PET-OMat-S+D3(BJ) (machine-learned potential) gives GaTaCl8 [P2] a formation energy of -1.53 eV per atom.

MS2 gives BiSbS₃ [#71] (remark: doubtful: it includes the strain energy of another functional's geometry) a formation energy of 0.02 eV per atom.

In the lab, CuSe (P63/mmc) shows a formation enthalpy of -39.6 kJ/mol (at 298 K, by calorimetry). r2SCAN+D3(BJ) gives CuSe [F-43m] a formation energy of -0.16 eV per atom.

DFT (r2SCAN) predicts that NaLiAl₂Se₄ [#20] has a formation energy of -1.21 eV per atom.